tetragonal LiCuO (space group I4/mmm), temperature: 300 by HSE06 => lattice thermal conductivity along c at 300 K by the Boltzmann equation in HSE06 6.02 W/(m K)
trigonal MgGeTeO6 (space group P-31c), temperature: 300 by HSE06 => lattice thermal conductivity along c at 300 K by the Boltzmann equation in HSE06 5.86 W/(m K)
β-Mg3As2, temperature: 300 by HSE06 => lattice thermal conductivity along c at 300 K by the Boltzmann equation in HSE06 2.10 W/(m K)
orthorhombic Si2Se (space group Cmcm), temperature: 300 by HSE06+D3 => lattice thermal conductivity along c at 300 K by the Boltzmann equation in HSE06 27.03 W/(m K)
rhombohedral Ca4PdO6 (space group R-3c), temperature: 300 by HSE06 => lattice thermal conductivity along c at 300 K by the Boltzmann equation in HSE06 5.02 W/(m K)
LaPrS3 (space group Pnma), temperature: 300 by HSE06 => lattice thermal conductivity along c at 300 K by the Boltzmann equation in HSE06 1.74 W/(m K)
cubic ZnO (space group F-43m), temperature: 300 by HSE06 => lattice thermal conductivity along c at 300 K by the Boltzmann equation in HSE06 59.70 W/(m K); vs measured: ZnO (P63mc): thermal conductivity 54 W/(m K) (single crystal, along c, 300 K)
GaSe (space group P-6m2), temperature: 300 by HSE06+D3 => lattice thermal conductivity along c at 300 K by the Boltzmann equation in HSE06 2.63 W/(m K); vs measured: thermal conductivity 2 W/(m K) (single crystal, along c, 300 K, read from curves of Guseinov & Rasulov 1966)
rhombohedral MgCdO2 (space group R-3m), temperature: 300 by HSE06 => lattice thermal conductivity along c at 300 K by the Boltzmann equation in HSE06 7.42 W/(m K)
Ba3Sn2O7 (space group I4/mmm), temperature: 300 by HSE06 => lattice thermal conductivity along c at 300 K by the Boltzmann equation in HSE06 2.93 W/(m K)
tetragonal Ag2ZnSnS4 (space group I-42m), temperature: 300 by HSE06 => lattice thermal conductivity along c at 300 K by the Boltzmann equation in HSE06 1.69 W/(m K)
ferroelectric LiTaO3 (space group R3c), temperature: 300 by HSE06 => lattice thermal conductivity along c at 300 K by the Boltzmann equation in HSE06 7.25 W/(m K); vs measured: thermal conductivity 4.4 W/(m K) (trigonal)
hexagonal CsAlF4 (space group P-62m), temperature: 300 by HSE06 => lattice thermal conductivity along c at 300 K by the Boltzmann equation in HSE06 3.93 W/(m K)
orthorhombic Ca3AlAs3 (space group Pnma), temperature: 300 by HSE06 => lattice thermal conductivity along c at 300 K by the Boltzmann equation in HSE06 1.45 W/(m K)
alpha-quartz-type BeF2, temperature: 300 by HSE06 => lattice thermal conductivity along c at 300 K by the Boltzmann equation in HSE06 2.46 W/(m K)
tetragonal CuHg2AlTe4 (space group I-4), temperature: 300 by HSE06 => lattice thermal conductivity along c at 300 K by the Boltzmann equation in HSE06 1.57 W/(m K)
half-Heusler FeTiTe, temperature: 300 by HSE06 => lattice thermal conductivity along c at 300 K by the Boltzmann equation in HSE06 27.51 W/(m K)
tetragonal NdVO4 (space group I41/amd), temperature: 300 by HSE06 => lattice thermal conductivity along c at 300 K by the Boltzmann equation in HSE06 10.13 W/(m K)
wolframite-type GaTaO4, temperature: 300 by HSE06 => lattice thermal conductivity along c at 300 K by the Boltzmann equation in HSE06 11.12 W/(m K)
orthorhombic RbZnAuS2 (space group Cmme), temperature: 300 by HSE06 => lattice thermal conductivity along c at 300 K by the Boltzmann equation in HSE06 0.80 W/(m K)
Ca3(BO3)P (space group P63/mmc), temperature: 300 by HSE06 => lattice thermal conductivity along c at 300 K by the Boltzmann equation in HSE06 3.39 W/(m K)
monoclinic Zn3In2Te6 (space group C2), temperature: 300 by HSE06 => lattice thermal conductivity along c at 300 K by the Boltzmann equation in HSE06 3.92 W/(m K)
trigonal InSiS3 (space group P-31m), temperature: 300, grain: 100 by HSE06+D3 => lattice thermal conductivity along c at 300 K by the Boltzmann equation in HSE06 2.74 W/(m K)
orthorhombic ZnIn2SnO6 (space group Ibca), temperature: 300 by HSE06 => lattice thermal conductivity along c at 300 K by the Boltzmann equation in HSE06 5.26 W/(m K)